Relaxed structures from a DFT study of interstitial Ni in CdS (F-43m)

They can include metastable forms and reference structures, such as a clean host or a free molecule. Learned potentials proposed many of the starting structures, and made any amorphous part.

A periodic cell (Cd27NiS27, charge +4, net moment 2 μB), relaxed in HSE06:
55
Lattice="-8.8163 0 8.8163 0 8.8163 8.8163 -8.8163 8.8163 0" pbc="T T T"
Cd -2.832 2.865 0.049
Cd -0.042 0.085 0.063
Cd -5.868 5.839 0.253
Cd -2.691 0.216 2.707
Cd -0.032 2.86 2.853
Cd -5.856 2.937 2.968
Cd -8.775 5.863 2.963
Cd -2.935 5.851 2.957
Cd -5.852 8.783 2.952
S -4.383 4.375 4.412
S -7.313 7.314 4.408
S -10.231 10.282 4.435
Cd -5.87 0.203 5.895
Cd -8.762 2.951 5.864
Cd -11.517 5.836 5.891
Cd -0.237 5.837 5.894
Cd -5.844 5.865 5.872
Cd -8.777 8.762 5.873
Cd -2.93 8.782 5.878
Cd -5.867 11.481 5.89
Cd -11.76 11.748 5.885
S -7.306 4.382 7.34
S -4.379 7.314 7.344
S -10.242 7.333 7.374
S -7.363 10.207 7.387
S -13.169 10.266 7.38
S -10.299 13.149 7.395
Cd -8.76 5.857 8.787
Cd -11.717 8.805 8.832
Cd -5.852 8.761 8.799
Cd -8.812 11.712 8.841
Cd -14.652 11.761 8.795
Cd -11.757 14.673 8.806
S -4.413 10.289 10.249
S -10.256 4.409 10.278
S -13.174 7.334 10.312
S -7.348 7.334 10.271
S -10.27 10.24 10.297
S -16.104 10.267 10.285
S -13.17 13.171 10.276
S -7.365 13.152 10.325
S -10.234 16.119 10.26
Cd -5.868 5.833 11.544
Cd -8.807 8.806 11.746
Cd -11.718 11.726 11.75
S -10.289 7.335 13.199
S -13.175 10.227 13.202
S -7.351 10.271 13.196
S -10.243 13.175 13.198
S -16.013 13.321 13.398
S -13.392 15.946 13.418
Ni -14.705 14.671 14.72
S -13.378 13.327 16.029
S -16.026 15.979 16.048
S -10.258 10.272 16.126

A periodic cell (Cd27NiS27, charge +3, net moment 1 μB), relaxed in DD-RSH-CAM:
55
Lattice="-8.8163 0 8.8163 0 8.8163 8.8163 -8.8163 8.8163 0" pbc="T T T"
Cd -0.001 0.023 0.024
Cd -5.869 5.91 0.044
Cd -2.935 2.968 0.052
Cd -2.936 0.05 2.981
Cd -5.856 2.993 2.977
Cd -0.191 2.971 2.986
Cd -8.796 5.904 2.97
Cd -5.866 8.647 2.972
S -4.388 4.442 4.445
S -7.359 7.342 4.473
S -10.296 10.289 4.482
Cd -5.862 0.054 5.907
Cd -8.787 2.967 5.904
Cd -2.927 2.998 5.913
Cd -11.734 5.915 5.921
Cd -5.854 5.91 5.908
Cd -8.819 8.839 5.927
Cd -2.899 8.837 5.94
Cd -0.027 5.979 5.968
Cd -5.875 11.777 6.123
S -7.354 4.456 7.36
S -10.276 7.356 7.381
S -4.406 7.386 7.382
S -13.174 10.292 7.359
S -7.367 10.278 7.414
S -10.267 13.255 7.392
Cd -5.846 2.976 8.657
Cd -8.814 5.924 8.84
Cd -2.868 5.981 8.804
Cd -11.729 8.846 8.838
Cd -5.86 8.865 8.87
Cd -8.792 11.807 8.863
S -10.296 4.458 10.301
S -13.18 7.347 10.296
S -7.362 7.394 10.295
S -10.239 10.28 10.289
S -4.396 10.315 10.332
S -7.327 13.253 10.326
S -10.263 16.205 10.343
S -16.054 10.398 10.413
S -13.289 13.159 10.411
Cd -11.743 5.918 11.802
Cd -5.854 6.116 11.783
Cd -8.784 8.869 11.798
Ni -14.694 11.824 11.823
Cd -11.536 11.782 11.773
S -13.294 10.388 13.171
S -16.093 13.199 13.211
S -10.273 7.392 13.253
S -7.32 10.319 13.257
S -10.246 13.263 13.285
S -13.182 16.212 13.293
S -10.267 10.325 16.206
S -13.188 13.266 16.227
S -16.13 16.211 16.214

A periodic cell (Cd27NiS27, charge +2, net moment 2 μB), relaxed in DD-RSH-CAM with forces of up to 0.15 eV/Å left:
55
Lattice="-8.8163 0 8.8163 0 8.8163 8.8163 -8.8163 8.8163 0" pbc="T T T"
Cd -0.012 0.013 0.01
Cd -2.933 2.964 0.063
Cd -5.876 5.907 0.063
Cd -2.928 0.054 2.971
Cd -5.871 2.966 2.969
Cd -0.188 3.006 2.995
Cd -8.778 5.907 2.966
Cd -2.954 5.9 2.983
Cd -5.863 8.666 2.979
S -4.403 4.426 4.438
S -7.355 7.362 4.469
S -10.287 10.295 4.471
Cd -5.871 0.056 5.91
Cd -8.778 2.964 5.908
Cd -2.946 2.974 5.893
Cd -11.733 5.919 5.926
Cd -5.858 5.902 5.887
Cd -8.82 8.837 5.926
Cd -0.053 5.981 5.981
Cd -2.885 8.817 5.955
Cd -5.874 11.813 6.144
S -7.355 4.474 7.356
S -10.274 7.375 7.385
S -4.411 7.374 7.378
S -13.187 10.296 7.367
S -7.356 10.282 7.407
S -10.273 13.228 7.381
Cd -5.844 3.008 8.652
Cd -8.817 5.926 8.84
Cd -2.855 5.983 8.783
Cd -11.735 8.837 8.837
Cd -5.859 8.861 8.869
Cd -8.792 11.785 8.865
S -10.3 4.474 10.302
S -13.19 7.361 10.303
S -7.358 7.392 10.299
S -10.252 10.282 10.3
S -4.394 10.308 10.325
S -7.336 13.243 10.322
S -10.265 16.194 10.336
S -16.084 10.399 10.387
S -13.284 13.173 10.419
Cd -5.854 6.129 11.801
Cd -8.79 8.86 11.797
Ni -14.663 11.77 11.808
Cd -11.51 11.814 11.783
S -10.279 7.373 13.245
S -13.268 10.398 13.204
S -16.054 13.173 13.187
S -7.333 10.309 13.26
S -10.229 13.287 13.298
S -13.175 16.226 13.298
S -10.269 10.326 16.204
S -13.178 13.286 16.245
S -16.136 16.193 16.207

A periodic cell (Cd27NiS27, charge +1, net moment 1 μB), relaxed in DD-RSH-CAM with forces of up to 0.13 eV/Å left:
55
Lattice="-8.8163 0 8.8163 0 8.8163 8.8163 -8.8163 8.8163 0" pbc="T T T"
Cd -2.937 2.91 0.046
Cd -0.057 0.017 0.052
Cd -5.862 5.89 0.115
Cd -0.055 2.91 2.931
Cd -8.804 5.887 2.942
Cd -5.875 2.955 2.955
S -4.403 4.419 4.405
S -7.335 7.346 4.401
S -10.312 10.264 4.423
Cd -5.888 0.1 5.898
Cd -8.808 2.94 5.895
Cd -2.956 2.957 5.875
Cd -11.618 5.87 5.89
Cd -5.878 5.885 5.876
Cd -0.124 5.896 5.865
Cd -8.803 8.813 5.861
Cd -5.88 11.657 5.878
S -7.341 4.404 7.347
S -4.399 7.344 7.336
S -10.253 7.357 7.363
S -13.213 10.297 7.363
S -7.349 10.264 7.352
S -10.295 13.214 7.352
Cd -5.891 2.942 8.815
Cd -8.809 5.864 8.814
Cd -2.946 5.885 8.807
Cd -11.726 8.843 8.807
Cd -5.863 8.809 8.803
Cd -8.794 11.773 8.795
S -10.296 4.412 10.293
S -13.197 7.384 10.289
S -7.355 7.355 10.263
S -16.175 10.282 10.291
S -10.256 10.298 10.265
S -4.422 10.263 10.311
S -13.208 13.2 10.268
S -7.347 13.214 10.296
S -10.314 16.148 10.315
Cd -5.885 5.869 11.632
Cd -8.8 8.843 11.733
Cd -11.724 11.756 11.731
Cd -11.763 5.903 11.76
Cd -14.692 8.83 11.756
Cd -11.806 17.601 11.803
S -10.291 7.385 13.196
S -13.203 10.292 13.201
S -7.353 10.295 13.222
S -10.256 13.2 13.213
S -16.145 13.251 13.245
S -13.291 16.075 13.302
Cd -11.763 8.829 14.687
Ni -14.744 14.633 14.737
S -13.244 13.253 16.14
S -16.142 16.123 16.145
S -10.293 10.282 16.171

A periodic cell (Cd27NiS27, charge +4), relaxed in DD-RSH-CAM:
55
Lattice="-8.8163 0 8.8163 0 8.8163 8.8163 -8.8163 8.8163 0" pbc="T T T"
Cd 0.001 0.017 0.018
Cd -5.876 5.865 0.189
Cd -2.846 0.045 2.851
Cd -5.862 2.926 2.949
Cd -0.018 2.901 2.886
Cd -8.783 5.875 2.943
Cd -2.941 5.865 2.941
S -4.398 4.383 4.4
S -7.321 7.332 4.397
S -10.261 10.269 4.406
Cd -5.875 0.152 5.862
Cd -8.789 2.938 5.872
Cd -2.949 2.921 5.858
Cd -11.538 5.87 5.859
Cd -5.855 5.883 5.861
Cd -0.223 5.863 5.878
Cd -8.786 8.805 5.857
Cd -5.868 11.571 5.88
S -7.323 4.396 7.324
S -4.392 7.335 7.331
S -10.238 7.349 7.357
S -7.357 10.24 7.367
S -13.199 10.273 7.358
S -10.32 13.16 7.369
Cd -11.716 2.924 8.828
Cd -5.866 2.943 8.785
Cd -8.787 5.861 8.789
Cd -2.943 5.882 8.798
Cd -11.741 8.813 8.805
Cd -5.855 8.805 8.802
Cd -8.821 11.742 8.82
S -7.363 7.352 10.246
S -13.197 13.186 10.25
S -10.266 4.406 10.28
S -13.193 7.349 10.306
S -16.132 10.275 10.277
S -10.287 10.252 10.275
S -4.399 10.271 10.272
S -7.358 13.164 10.308
S -10.252 16.127 10.265
Cd -5.873 5.872 11.554
Cd -8.823 8.819 11.732
Cd -11.736 11.757 11.727
Cd -14.677 8.822 11.758
S -10.316 7.358 13.194
S -13.186 10.258 13.2
S -7.366 10.275 13.189
S -10.241 13.175 13.188
S -16.081 13.307 13.321
S -13.319 16.016 13.327
Cd -11.744 8.832 14.703
Ni -14.683 14.662 14.686
S -13.259 13.27 16.098
S -16.084 16.029 16.06
S -10.259 10.274 16.159

A periodic cell (Cd27NiS27, charge +4, net moment 2 μB), relaxed in DD-RSH-CAM:
55
Lattice="-8.8163 0 8.8163 0 8.8163 8.8163 -8.8163 8.8163 0" pbc="T T T"
Cd -0.009 0.029 0.032
Cd -2.892 2.906 0.014
Cd -5.87 5.843 0.204
Cd -2.859 0.042 2.879
Cd -8.789 5.878 2.943
Cd -5.864 8.799 2.941
Cd -8.811 11.719 2.913
Cd -5.853 2.927 2.953
Cd -2.927 5.847 2.95
S -4.387 4.372 4.415
S -7.318 7.316 4.41
S -10.255 10.265 4.421
Cd -5.844 0.169 5.869
Cd -8.777 2.935 5.879
Cd -0.185 5.839 5.892
Cd -11.533 5.857 5.86
Cd -5.847 5.871 5.874
Cd -8.79 8.79 5.866
Cd -2.917 8.798 5.889
Cd -5.861 11.532 5.881
Cd -11.744 11.74 5.88
S -7.309 4.38 7.339
S -4.381 7.315 7.346
S -10.235 7.331 7.371
S -7.353 10.216 7.378
S -13.173 10.268 7.379
S -10.292 13.154 7.389
Cd -8.778 5.849 8.803
Cd -11.725 8.797 8.827
Cd -5.844 8.789 8.813
Cd -14.668 11.749 8.806
Cd -8.81 11.716 8.836
Cd -11.734 14.69 8.817
S -10.261 4.39 10.284
S -13.183 7.327 10.314
S -7.345 7.331 10.261
S -10.267 10.227 10.294
S -16.125 10.269 10.29
S -4.398 10.268 10.278
S -13.164 13.163 10.261
S -7.361 13.157 10.319
S -10.258 16.135 10.284
Cd -5.838 5.853 11.558
Cd -11.719 11.727 11.748
Cd -8.802 8.798 11.752
S -10.289 7.328 13.207
S -13.175 10.223 13.202
S -7.351 10.27 13.199
S -10.231 13.165 13.192
S -16.05 13.269 13.313
S -13.279 16.039 13.304
Ni -14.685 14.7 14.706
S -10.264 10.27 16.149
S -13.288 13.269 16.072
S -16.089 16.07 16.111

A periodic cell (Cd27NiS27, charge +1, net moment 1 μB), relaxed in HSE06:
55
Lattice="-8.8163 0 8.8163 0 8.8163 8.8163 -8.8163 8.8163 0" pbc="T T T"
Cd -0.043 0.016 0.039
Cd -2.94 2.921 0.032
Cd -5.864 5.893 0.118
Cd -0.039 2.92 2.935
Cd -8.805 5.886 2.946
Cd -5.872 2.954 2.953
S -4.405 4.416 4.407
S -7.337 7.346 4.403
S -10.301 10.269 4.422
Cd -5.889 0.106 5.897
Cd -8.809 2.942 5.894
Cd -2.953 2.955 5.873
Cd -11.631 5.874 5.893
Cd -5.879 5.885 5.877
Cd -0.124 5.895 5.865
Cd -8.805 8.813 5.864
Cd -5.879 11.643 5.877
S -7.342 4.404 7.348
S -4.402 7.344 7.339
S -10.259 7.356 7.363
S -13.212 10.296 7.362
S -7.353 10.264 7.357
S -10.297 13.213 7.353
Cd -5.89 2.943 8.815
Cd -8.809 5.866 8.814
Cd -2.948 5.885 8.807
Cd -11.733 8.838 8.812
Cd -5.865 8.81 8.805
Cd -8.803 11.77 8.805
S -10.292 4.407 10.29
S -13.199 7.377 10.297
S -7.356 7.354 10.267
S -16.173 10.281 10.29
S -10.268 10.295 10.275
S -4.42 10.269 10.301
S -13.214 13.205 10.272
S -7.348 13.213 10.299
S -10.302 16.146 10.304
Cd -5.89 5.872 11.642
Cd -8.806 8.838 11.738
Cd -11.734 11.761 11.739
Cd -11.761 5.892 11.759
Cd -14.695 8.827 11.758
Cd -11.78 17.624 11.777
S -10.297 7.377 13.199
S -13.203 10.281 13.203
S -7.354 10.294 13.219
S -10.263 13.204 13.218
S -16.134 13.252 13.264
S -13.284 16.091 13.294
Cd -11.762 8.827 14.692
Ni -14.738 14.638 14.731
S -13.261 13.254 16.13
S -16.126 16.106 16.127
S -10.291 10.28 16.171

A periodic cell (Cd27NiS27, charge +1, net moment 1 μB), relaxed in HSE06:
55
Lattice="-8.8163 0 8.8163 0 8.8163 8.8163 -8.8163 8.8163 0" pbc="T T T"
Cd -0.025 0.019 0.007
Cd -2.965 2.966 0.024
Cd -2.965 0.028 2.95
Cd -5.886 2.952 2.95
Cd -5.876 8.599 2.928
Cd -0.04 3 2.984
Cd -2.923 5.866 2.955
S -4.409 4.409 4.415
S -7.373 7.318 4.44
S -10.287 10.285 4.404
Cd -2.928 2.952 5.859
Cd -11.768 5.906 5.887
Cd -5.866 5.876 5.883
Cd -0.058 5.937 5.939
Cd -8.828 8.845 5.883
Cd -2.941 8.832 5.914
Cd -5.928 11.817 5.917
S -7.378 4.43 7.332
S -10.281 7.352 7.338
S -13.199 10.252 7.305
S -7.346 10.283 7.346
S -4.427 7.356 7.364
S -10.316 13.221 7.382
Cd -5.86 2.951 8.625
Cd -8.834 5.906 8.823
Cd -2.929 5.92 8.808
Cd -11.747 8.822 8.807
Cd -5.893 8.845 8.839
Cd -8.794 11.768 8.805
Cd -5.889 14.68 8.802
S -10.284 4.415 10.283
S -13.187 7.296 10.252
S -7.352 7.347 10.284
S -10.239 10.251 10.259
S -4.42 10.296 10.296
S -13.289 13.168 10.347
S -7.349 13.225 10.29
S -10.296 16.174 10.306
S -16.113 10.344 10.355
Ni -14.283 11.316 11.385
Cd -11.554 11.777 11.727
Cd -8.817 14.694 11.746
Cd -5.926 5.922 11.795
Cd -8.802 8.805 11.773
S -10.319 7.375 13.241
S -13.285 10.339 13.188
S -7.35 10.281 13.231
S -13.226 16.161 13.224
S -10.267 13.246 13.257
S -16.215 13.282 13.276
Cd -5.893 8.803 14.679
Cd -8.815 11.744 14.694
S -10.3 10.305 16.185
S -13.22 13.23 16.16
S -16.173 16.19 16.201

A periodic cell (Cd27NiS27, charge +1, net moment 1 μB), relaxed in DD-RSH-CAM with forces of up to 0.10 eV/Å left:
55
Lattice="-8.8163 0 8.8163 0 8.8163 8.8163 -8.8163 8.8163 0" pbc="T T T"
Cd -0.044 0.019 0.041
Cd -2.931 2.918 0.034
Cd -5.867 5.893 0.128
Cd -0.039 2.917 2.929
Cd -8.807 5.887 2.947
Cd -5.87 2.95 2.953
S -4.404 4.415 4.406
S -7.337 7.347 4.403
S -10.298 10.272 4.419
Cd -5.881 0.095 5.887
Cd -8.807 2.944 5.89
Cd -2.953 2.951 5.872
Cd -11.639 5.881 5.884
Cd -5.876 5.886 5.875
Cd -0.133 5.894 5.868
Cd -8.807 8.812 5.864
Cd -5.881 11.634 5.879
S -7.34 4.407 7.345
S -4.401 7.345 7.339
S -10.261 7.356 7.362
S -13.214 10.295 7.36
S -7.356 10.261 7.36
S -10.3 13.211 7.355
Cd -5.887 2.946 8.812
Cd -8.807 5.87 8.811
Cd -2.949 5.886 8.809
Cd -11.733 8.84 8.81
Cd -5.864 8.809 8.808
Cd -8.805 11.77 8.806
S -10.289 4.411 10.289
S -13.197 7.378 10.297
S -7.355 7.355 10.268
S -16.169 10.283 10.288
S -10.269 10.296 10.275
S -4.417 10.271 10.299
S -13.214 13.207 10.272
S -7.35 13.211 10.303
S -10.3 16.147 10.302
Cd -5.882 5.88 11.649
Cd -8.806 8.84 11.736
Cd -11.735 11.763 11.738
Cd -11.761 5.891 11.758
Cd -14.695 8.826 11.758
Cd -11.771 17.629 11.77
S -10.297 7.379 13.197
S -13.203 10.282 13.202
S -7.353 10.294 13.219
S -10.264 13.207 13.218
S -16.141 13.248 13.254
S -13.263 16.11 13.271
Cd -11.761 8.826 14.692
Ni -14.778 14.593 14.775
S -13.249 13.248 16.138
S -16.136 16.119 16.137
S -10.288 10.282 16.167

A periodic cell (Cd27NiS27), relaxed in DD-RSH-CAM with forces of up to 0.17 eV/Å left:
55
Lattice="-8.8163 0 8.8163 0 8.8163 8.8163 -8.8163 8.8163 0" pbc="T T T"
Cd -2.926 0.1 2.924
Cd -5.901 2.991 2.944
Cd -5.911 8.765 2.874
Cd -0.022 2.972 2.958
S -4.406 4.432 4.41
S -7.362 7.332 4.39
S -10.277 10.329 4.441
Cd -11.761 5.942 5.82
Cd -5.832 11.257 5.824
Cd -5.881 0.082 5.881
Cd -8.829 2.993 5.868
Cd -2.944 2.99 5.904
Cd -5.878 5.903 5.88
Cd -8.864 8.765 5.858
Cd -2.872 8.764 5.91
Cd -8.809 14.754 5.956
S -7.35 4.431 7.353
S -10.309 7.343 7.353
S -4.386 7.332 7.363
S -7.399 10.118 7.403
S -13.219 10.322 7.37
S -10.273 13.241 7.376
Cd -8.846 0.123 8.844
Cd -11.779 2.98 8.831
Cd -5.867 2.992 8.828
Cd -8.818 5.908 8.82
Cd -11.753 8.84 8.823
Cd -8.778 11.751 8.779
Cd -11.73 14.71 8.848
Cd -5.956 14.759 8.815
Cd -5.856 8.763 8.865
S -10.295 4.431 10.296
S -13.227 7.345 10.259
S -7.348 7.34 10.315
S -16.154 10.35 10.318
S -10.264 10.303 10.27
S -4.437 10.333 10.276
S -13.203 13.244 10.306
S -7.374 13.241 10.278
S -10.288 16.227 10.289
Cd -11.745 11.758 11.748
Cd -8.848 14.711 11.73
Cd -11.764 5.927 11.765
Cd -8.819 8.838 11.757
Cd -14.632 14.754 11.765
S -13.108 10.088 13.111
S -10.253 7.34 13.232
S -7.368 10.325 13.222
S -10.304 13.247 13.207
S -16.215 13.385 13.192
S -13.206 16.285 13.211
Ni -14.717 13.635 14.714
S -10.319 10.352 16.157
S -13.197 13.393 16.216
S -16.195 16.299 16.198

A periodic cell (Cd27NiS27), relaxed in DD-RSH-CAM with forces of up to 0.23 eV/Å left:
55
Lattice="-8.8163 0 8.8163 0 8.8163 8.8163 -8.8163 8.8163 0" pbc="T T T"
Cd -2.922 2.931 0.028
Cd -5.882 5.894 0.152
Cd -0.029 2.929 2.921
Cd -5.866 2.924 2.959
Cd -8.802 5.879 2.959
Cd -2.951 5.881 2.953
Cd -5.888 8.839 2.959
S -4.409 4.402 4.412
S -7.341 7.349 4.418
S -10.289 10.275 4.409
Cd -5.876 0.04 5.877
Cd -8.802 2.922 5.895
Cd -2.957 2.925 5.869
Cd -11.609 5.894 5.883
Cd -5.878 5.878 5.878
Cd -0.149 5.897 5.883
Cd -8.797 8.837 5.875
Cd -2.96 8.841 5.888
Cd -5.878 11.709 5.873
S -7.345 4.402 7.348
S -4.416 7.35 7.343
S -10.255 7.378 7.371
S -13.225 10.27 7.353
S -7.351 10.307 7.353
S -10.317 13.195 7.355
Cd -5.894 2.924 8.804
Cd -8.806 5.875 8.808
Cd -2.96 5.88 8.803
Cd -11.751 8.832 8.826
Cd -5.875 8.838 8.797
Cd -8.824 11.768 8.823
Cd -8.832 17.621 8.834
S -10.288 4.428 10.29
S -13.209 7.38 10.321
S -7.368 7.38 10.258
S -16.173 10.279 10.288
S -10.287 10.295 10.288
S -4.406 10.275 10.29
S -13.224 13.197 10.261
S -7.353 13.192 10.32
S -10.284 16.122 10.286
Cd -5.883 5.897 11.614
Cd -11.749 11.771 11.748
Cd -11.733 17.623 11.734
Cd -8.826 8.833 11.751
S -10.319 7.381 13.212
S -13.22 10.303 13.221
S -7.35 10.269 13.227
S -10.257 13.194 13.225
S -16.157 13.294 13.242
S -13.237 16.092 13.243
Ni -14.685 14.571 14.688
S -16.141 16.087 16.146
S -10.286 10.278 16.176
S -13.24 13.293 16.158

A periodic cell (Cd27NiS27, charge +2, net moment 2 μB), relaxed in DD-RSH-CAM with forces of up to 0.10 eV/Å left:
55
Lattice="-8.8163 0 8.8163 0 8.8163 8.8163 -8.8163 8.8163 0" pbc="T T T"
Cd -0.07 0.02 0.09
Cd -2.905 2.858 0.085
Cd -5.899 5.84 0.251
Cd -8.873 11.679 2.94
Cd -5.882 2.913 2.986
Cd -8.823 5.85 2.984
Cd -2.967 5.832 2.981
Cd -11.754 8.798 2.964
Cd -5.902 8.766 2.98
S -4.422 4.368 4.438
S -7.36 7.303 4.438
S -10.305 10.237 4.452
Cd -5.906 0.164 5.933
Cd -8.811 2.923 5.914
Cd -11.565 5.832 5.93
Cd -5.887 5.847 5.902
Cd -0.231 5.857 5.93
Cd -8.82 8.763 5.899
Cd -2.966 8.767 5.91
Cd -5.881 11.506 5.926
Cd -11.787 11.73 5.899
S -7.352 4.374 7.373
S -10.272 7.332 7.412
S -4.421 7.305 7.374
S -7.388 10.213 7.407
S -13.211 10.269 7.411
S -10.329 13.153 7.407
Cd -8.808 5.836 8.835
Cd -5.882 8.763 8.836
Cd -14.714 11.741 8.836
Cd -11.787 14.666 8.838
Cd -11.757 8.794 8.862
Cd -8.842 11.708 8.856
S -10.294 4.378 10.316
S -13.21 7.331 10.343
S -7.382 7.329 10.299
S -16.167 10.248 10.318
S -10.299 10.244 10.323
S -4.428 10.236 10.322
S -7.392 13.149 10.348
S -13.217 13.163 10.302
S -10.309 16.117 10.323
Cd -5.886 5.849 11.602
Cd -8.838 8.794 11.777
Cd -11.758 11.711 11.777
S -10.325 7.331 13.223
S -13.215 10.219 13.228
S -7.385 10.266 13.232
S -10.278 13.158 13.234
S -16.124 13.241 13.324
S -13.32 16.036 13.369
Ni -14.733 14.628 14.714
S -13.328 13.275 16.118
S -16.084 16.026 16.118
S -10.301 10.246 16.181
